Calculated properties

[HSE06@PBE] Ge4SSe2Te, two-dimensional (2D) nanosheet: electron affinity (EA) = 3.1 eV
[r2SCAN] niobium phosphide [I41md]: lattice parameter a = 3.341 Å, lattice constant c = 11.44 Å [experimental value: a = 3.334, c = 11.378 Å (β, NbAs type)]
[PBEsol] half-Heusler NbCoSn: average volume per atom = 17 A^3/atom [experimental value: volume 17.53 Å³/atom (diffraction)]
[PET-OMat-S (machine-learned potential)] NbWCN [P3m1]: formation energy per atom = -0.6 eV atom⁻¹
[revPBE] aluminum indium arsenide Al5InAs6 [Cm], (010) slab, 12.2 Å thick film: calculated minimum direct band gap = 1.604 eV
[LDA] (110)-oriented half-Heusler ScNiSb surface, 14.9 Å thick film: IP = 3.9 eV
[HSE06] TiSn2S2Se4 [P3m1], Nb-for-Sn substitution (next to 6 S), 25% Nb substitution (remark: doubtful): net spin magnetisation per cell = 0.389 μ_B, maximum local spin moment = 0.325 μ_B
[HSE06@PBE] rhombohedral bismuth telluride, two-dimensional (2D) nanosheet, 2-layer: electron affinity (EA) = 4.3 eV [experimental value: Bi2Te3 (R-3m): electron affinity 5.2 eV]
[HSE06] antifluorite lithium selenide [Fm-3m], As-for-Se substitution, substitution level 1/16: calculated max. energy gap near E_F = 3.014 eV, calculated highest occupied to lowest unoccupied eigenvalue gap = 0.000 eV, net spin magnetisation per cell = 1 μ_B, maximum local spin moment = 0.301 μ_B
[r2SCAN] (110)-oriented zincblende SiGe surface, 4.0 Å slab, dangling bonds saturated with H: IP = 5.1 eV
[PBE] MnGa4 [R-3m], Mo substituting for Mn, 1 in 6: lattice parameter a = 7.998 Å, lattice constant c = 4.895 Å, average distance from the impurity site to the 8 nearest atoms = 2.516 Å, atomic volume change ΔΩ/Ω_0 = 2.383 %
[PBEsol] Pb4SnS2Te3 [R-3m] (remark: doubtful: the gap is so narrow that the bands may be inverted): CBM effective mass = 0.11 m₀
[PET-OMat-S+D3(BJ) (machine-learned potential)] CdZn3S2Se2 [P3m1]: second-order elastic constant C44 = 21.60 GPa
[PBEsol] titanium palladium germanide TiPdGe [P31m], neutral Ge vacancy (next to 6 Pd and 3 Ti), 27-atom simulation cell, with respect to the elemental phases: E_form = 1.6 eV
[r2SCAN] Ga2GeSiO7 [Cm]: formation energy per atom = -2.2 eV atom⁻¹
[r2SCAN] Ru-Rh-Co compound Ru2RhCo2 [R3m], (11-20) slab, 7.8 Å thick film: net spin moment = 0.9 Bohr magnetons per atom
[MACE-MPA-0+D3(BJ) (machine-learned potential)] scandium aluminum nitride Sc3AlN4 [Pm-3m] (remark: doubtful: the cell and its end members may not have kept one structure): ScN–AlN mixing energy (Fm-3m endmembers as reference) = 128.0 meV/atom
[PBEsol] (010)-oriented GeSiO4 surface [Cmmm], 9.2 Å thick film: surface formation energy = 1.2 J/m²
[LAK] GeCSi6 [R3] (remark: doubtful: it includes the strain energy of another functional's geometry): GeSi3–CSi3 mixing energy (R-3 endmembers as reference) = 157.2 meV/atom
[LDA] CdI2-type tin diselenide, two-dimensional (2D) nanosheet, 2-layer: directionally averaged hole effective mass (harmonic mean) = 0.313 m₀
[LDA] low cristobalite (silica), (001) slab, 7.1 Å thick film: electron affinity (EA) = 4.9 eV [experimental value: SiO2 (amorphous): electron affinity 0.9 eV (300 K, approximate)]
[PBEsol] WVS4, neutral S vacancy (next to 2 V and 1 W) in a sheet, 36-atom cell, from the pure elements: E_form = 2.2 eV
[LAK] scandium aluminum gallium nitride Sc2AlGaN4 [P4/mmm], neutral Al on the Sc site, 32-atom simulation cell, with respect to the elemental phases (remark: doubtful: it includes the strain energy of another functional's geometry): E_form = 1.3 eV
[PBEsol] Mg4GeSiO8 [P3m1], neutral Si-on-Mg antisite (site 2 of 2), 28-atom cell: mean radial shift ⟨Δr⟩ of the defect's first neighbours (negative if inward) = 0.039 Å, largest displacement of a host atom = 0.131 Å
[MACE-MPA-0 (machine-learned potential)] (100)-oriented magnesium oxide surface [P42/mnm], 5.6 Å thick film: surface formation energy = 0.8 J/m² [experimental value: MgO (Fm-3m): surface energy 1.15 J/m² (single crystal, (100) face, 298 K, in air, cleavage)]
[LDA] cadmium tin oxide CdSn5O6 [Pm]: mean density of states in a window of roughly ±0.4 eV centred on E_F = 0.100 states/eV per atom
[Stillinger-Weber (force field)] tiemannite (mercury selenide): average volume per atom = 28 A^3/atom [experimental value: volume 27.98 Å³/atom (diffraction)]
[PBE+D3(BJ)] NbMoS4 [Cm]: formation energy per atom = -1.1 eV atom⁻¹
[PBE] manganese cobalt boride MnCoB4 [Pmm2], Ru-for-Co substitution, substitution level 1/4 (remark: doubtful: it includes the strain energy of another functional's geometry): energy of substitution = -0.2 eV
[PBE] (10-11)-oriented tantalum nitride surface [P-62m], 9.7 Å thick film: mean density of states in a window of roughly ±0.2 eV centred on E_F = 0.344 states/eV per atom
[r2SCAN] C4Si [R-3m], neutral C vacancy (site 4 of 4), 70 atoms per supercell: mean radial shift ⟨Δr⟩ of the defect's first neighbours (negative if inward) = 0.263 Å, largest displacement of a host atom = 0.294 Å
[MACE-MPA-0 (machine-learned potential)] palladium platinum germanide PdPtGe2 [Pmc21]: average volume per atom = 17 A^3/atom